Computed values

Calculations on HfAu₅Al₄ [P4/mmm] with PBEsol yield a mean atomic volume of 17 Å³ per atom.
With LDA, we obtain for Ag₂Ga₃Al₃ [R32] a mean atomic volume of 16 Å³ per atom.
Calculations on HfPtTi2S8 [P3m1] with LDA yield a mean atomic volume of 18 Å³ per atom.
With HSE06, we obtain for B7NSb6 [I-4m2] a mean atomic volume of 16 Å³ per atom.
With PET-OMAD-S (machine-learned potential), we obtain for Cs₂PbBrCl₂I [Imm2] a mean atomic volume of 43 Å³ per atom.
With MS2, we obtain for Sc₂SeS [R3m] a mean atomic volume of 19 Å³ per atom.
With r2SCAN, we obtain for TaNbRu2 [Imma] a mean atomic volume of 16 Å³ per atom.
With PET-MAD-S 1.6 (machine-learned potential), we obtain for YPdAu4 [R3m] a mean atomic volume of 19 Å³ per atom.
With PET-MAD-S 1.6 (machine-learned potential), we obtain for RaSrSeTe [R3m] a mean atomic volume of 39 Å³ per atom.
Calculations on HgCu₄ [I4/m] (under uniaxial strain of -1% in the [110] direction) with r2SCAN yield a mean atomic volume of 13 Å³ per atom.
With WC, we obtain for Al₂O₃ [R3m] (ε_biax = +1.5% in the (0001) plane) a mean atomic volume of 9 Å³ per atom. Measurements on unstrained Al2O3 (R-3c) find a volume of 8.50 Å³/atom (diffraction).
Calculations on B19 MoPt (under uniaxial strain of +0.5% in the [001] direction) with PBEsol yield a mean atomic volume of 15 Å³ per atom.
With r2SCAN+rVV10, we obtain for SrCoSi₆ [P4/mmm] a mean atomic volume of 16 Å³ per atom.
Calculations on RbNaZn₂P₂ [P3̄m1] with r2SCAN yield a mean atomic volume of 23 Å³ per atom.
With r2SCAN+D3(BJ), we obtain for BaAgPO₄ [I4̄] a mean atomic volume of 18 Å³ per atom.
Calculations on Hg₃SSe₂ [P31m] with HSE06 yield a mean atomic volume of 28 Å³ per atom.
Calculations on ZrC₂ [P6/mmm] with rSCAN yield a mean atomic volume of 10 Å³ per atom.
Calculations on BiSb₃P₄S₄ [P1] with PET-MAD-S 1.6+D3(BJ) (machine-learned potential) yield a mean atomic volume of 27 Å³ per atom.
Calculations on β-BeO (under uniaxial strain of +4.5% in the [100] direction) with LDA yield a mean atomic volume of 7 Å³ per atom. In the lab, unstrained BeO (P42/mnm) shows a volume of 6.97 Å³/atom (diffraction).
Calculations on Y₆SnSiC₂ [Fm3̄m] with MACE-MPA-0 (machine-learned potential) yield a mean atomic volume of 23 Å³ per atom.
Calculations on IrPtCuAl [F4̄3m] with SCAN yield a mean atomic volume of 13 Å³ per atom.
Calculations on Ba₂CaRuS₆ [I4/m] with r2SCAN yield a mean atomic volume of 24 Å³ per atom.
With r2SCAN, we obtain for Mg₃Te₂S [Cc] (external pressure of 1.5 GPa) a mean atomic volume of 29 Å³ per atom.
With PET-OMat-S (machine-learned potential), we obtain for LaZnGa [Imm2] a mean atomic volume of 23 Å³ per atom.
Calculations on W₂GaC [R3m] (ε_biax = +2.4% in the (0001) plane) with r2SCAN yield a mean atomic volume of 13 Å³ per atom.
Calculations on AuZn5 [P-62m] with r2SCAN+rVV10 yield a mean atomic volume of 14 Å³ per atom.
Calculations on ScGeS [P4/nmm] with HSE06 yield a mean atomic volume of 18 Å³ per atom.
Calculations on WMoPtNi [Pmmm] with TM yield a mean atomic volume of 14 Å³ per atom.
Calculations on GaAsS₄ [I4̄] with PET-OMAD-S+D3(BJ) (machine-learned potential) (remark: doubtful: it relaxed to a cell whose proportions differ from the given one's by over 8%) yield a mean atomic volume of 21 Å³ per atom.
With HSE06, we obtain for Ru2CuAl [Fm-3m] a mean atomic volume of 13 Å³ per atom.
Calculations on MgTaCu2 [Pmmm] with PET-MAD-S 1.6 (machine-learned potential) yield a mean atomic volume of 15 Å³ per atom.
With HSE06, we obtain for beta-WB [Cmcm] (+2.4% uniaxial strain along [010]) a mean atomic volume of 10 Å³ per atom. In experiments on unstrained WB (I41/amd), the volume is 10.27 Å³/atom (diffraction).